First-principles data

BSE on r2SCAN predicts that alpha-caustic soda (Cmcm, orthorhombic) has a linear dichroism of the O K edge of 3.749 Mb and a depth of the O K edge's first peak under the conduction band by the Bethe-Salpeter equation of 2.3 eV.
HSE06 predicts that Rb$_{2}$TeBr$_{4}$ (P4/mmm, tetragonal) has a calculated band gap of 1.97 eV.
r2SCAN+rVV10 predicts that δ-zinc(II) chloride has a largest coupling of a longitudinal thickness vibration of 3.9 %, a largest longitudinal piezoelectric strain coefficient of 9.4 pC/N, a largest longitudinal piezoelectric stress coefficient of 0.27 C/m², a largest longitudinal piezoelectric voltage coefficient of 180.8 mV m/N, a hydrostatic piezoelectric coefficient of 1.2 pC/N and a largest piezoelectric shear coefficient of 18.8 pC/N.
r2SCAN gives CuThNTe (P4/nmm) a calculated band gap of 1.30 eV.
PBE0 predicts that hafnium molybdate (P4/nnc, tetragonal) has a calculated band gap of 5.32 eV.
PBE0 predicts that Ga$_{3}$AsO$_{6}$ (P$\bar{3}$, trigonal) has a band gap by PBE0 of 5.73 eV.
r2SCAN+rVV10 gives actinium oxychloride (P4/nmm, tetragonal) a formation energy of -3.59 eV per atom.
r2SCAN+rVV10 predicts that Cs2SiSb2 (Ibam) has a formation energy of -0.46 eV per atom.
rev-vdW-DF2 predicts that GeMoAsTe$_{2}$ (P$\bar{3}$m1, trigonal) has a density of 6.61 g/cm³ and an energy above competing phases of 72 meV/atom.
a fit to the RPA's screening (on r2SCAN's bands) predicts that Li3PS4 (Cm) has an inverse range of the screening of 1.20 Å⁻¹.
r2SCAN+rVV10 gives CsNiTlAs$_{2}$ (Cmcm, orthorhombic) a magnetic moment of 0.00 μB per atom.
r2SCAN predicts that Ca$_{2}$AuPBr$_{2}$ (P6$_{3}$/mmc, hexagonal) has a formation energy of -1.65 eV per atom.
r2SCAN+rVV10 gives Cs$_{2}$SnO$_{2}$ (P2$_{1}$2$_{1}$2$_{1}$, orthorhombic) a formation energy of -1.58 eV per atom.
Experimentally, ScGa (Cmcm) has a volume of 19.98 Å³/atom (diffraction). r2SCAN gives ScGa (Cmcm, orthorhombic) a volume of 19.9 Å³ per atom.
r2SCAN gives Bi$_{2}$Pd$_{2}$Te$_{5}$ (P$\bar{3}$m1, trigonal) a magnetic moment of 0.00 μB per atom.
HSE06 gives CsK$_{3}$AuBi (Cmcm, orthorhombic) a calculated least direct gap of 0.96 eV.
r2SCAN predicts that Sr2ZrGeO6 (I4/m) has a formation energy of -3.05 eV per atom.
r2SCAN gives TaCoO4 (I41md) (remark: without LO-TO splitting) a highest zone-center phonon of 867 cm⁻¹.
r2SCAN gives InGa$_{2}$BO$_{6}$ (Pnma, orthorhombic) a volume of 10.0 Å³ per atom.
r2SCAN+rVV10 gives KLiTe (F$\bar{4}$3m, cubic) a calculated band gap of 3.34 eV.
r2SCAN+rVV10 predicts that ordered Sc$_{0.2}$Ga$_{0.8}$N (P3m1, trigonal) has a density of 5.70 g/cm³ and a cohesive energy of 4.96 eV/atom.
r2SCAN+rVV10, from the Fermi surface gives Ba$_{2}$Pt$_{2}$I (P6$_{3}$/mmc, hexagonal) a mean plasma frequency of 2.33 eV.
HSE06 predicts that AgLuSe$_{2}$ (P3m1, trigonal) has a calculated least direct gap of 2.52 eV.
r2SCAN+rVV10 predicts that IrGa3SeS2 (Cm) has a volume of 18.7 Å³ per atom.